Simulation summary

At the GFN1-xTB (tight binding) level, TiN (under uniaxial strain of +2.4% in the [111] direction, other dimensions fixed) (remark: without LO-TO splitting) shows an ω_max(Γ) of 265 1/cm. At the r2SCAN level, LaCd [R-3m, rhombohedral] shows an atomic volume of 30.3 Å^3/atom. Experimentally, LaCd (Pm-3m) has a volume of 29.89 Å³/atom (diffraction). At the PBE level, B3 ZnO ((001)-plane biaxial strain: +2.4%) shows a calculated Eg (direct) of 0.526 eV. In the lab, unstrained ZnO (zinc blende, F-43m) shows a band gap of 3.27 eV. According to WC, Li2CP2 [I4/mmm, tetragonal] (remark: doubtful) has a directionally averaged hole effective mass (harmonic mean) of 0.269 m_0.